HSE06 run on cubic Ba2 Ge1 Hf1 O6 (space group #225) finished: computed band gap = 5.8 eV
vdW-DF3-opt2 run on rhombohedral Ge1 I2 La2 (space group #166) finished: computed excess of a free layer's least direct gap over its band gap = 0.00 eV, depth of a free layer's highest filled level below the vacuum's = 5.02 eV, step in the vacuum level across a free layer = 0.00 eV, computed excess of a free layer's band gap over the crystal's = 0.03 eV, net moment of a free layer = 0 μB per nm²
r2SCAN run on monoclinic K1 O4 V1 Zn1 (space group #9) finished: volume = 16 Å³ per atom
PBEsol run on Li3Sn2 (space group I4/mmm), wavelength: 800, thickness: 10 finished: yellowness b* = 7, chroma C* = 7, share of sunlight that a flat surface absorbs = 26 %, transmittance of daylight through a film 10 nm thick = 29 %, width of the hyperbolic range of photon energy = 0.28 eV, contrast of the reflectance between polarisations at 800 nm = 49 points
HSE06 run on TlSe-type TlInTe2 finished: computed least direct gap = 1.08 eV
r2SCAN run on ZrSnO3 (space group R-3c) finished: computed least direct gap = 2.35 eV
r²SCAN+rVV10 run on SnCl2·H2O (space group P212121) finished: density = 3.28 g/cm³, energy above competing phases = 16 meV/atom, cohesive energy = 3.41 eV/atom
r2SCAN run on LiPtSb (space group Pnma) finished: volume = 19 Å³ per atom
a calculation of effective masses (r²SCAN on HSE06's structure, without spin-orbit coupling) run on rhombohedral Be1 O3 Sn1 (space group #167) finished: mean hole mass = 4.62 mₑ, density-of-states mass of the electrons = 0.39 mₑ, electron mass in the lightest direction = 0.38 mₑ, electron mass in the heaviest direction = 0.40 mₑ, electrons' distance to the next band at their edge = 5.00 eV, density-of-states mass of the holes = 22.84 mₑ
r²SCAN+rVV10 run on monoclinic Cs1 Ta3 Te3 (space group #11) finished: volume = 31 Å³ per atom
an optimally tuned hybrid with spin-orbit coupling run on Ga2IBr (space group P-1) finished: computed band gap = 1.6 eV
r²SCAN+rVV10 run on tetragonal Hg1 Li3 Se1 (space group #129) finished: volume = 18 Å³ per atom
r²SCAN+rVV10 run on rhombohedral In1 Se2 Sm1 (space group #166) finished: volume = 29 Å³ per atom
PBE run on tetragonal As1 Rh3 Sr1 (space group #99) finished: density = 8.35 g/cm³, energy above competing phases = 31 meV/atom, cohesive energy = 4.80 eV/atom, states at Fermi level = 0.86 per eV per atom
r2SCAN run on AgReO4 (space group Imma) finished: volume = 20 Å³ per atom [lab value: AgReO4 (I41/a): volume 14.18 Å³/atom (297 K, diffraction)]
r²SCAN+D4 run on monoclinic Nb2 O7 Te1 (space group #5) finished: density = 5.30 g/cm³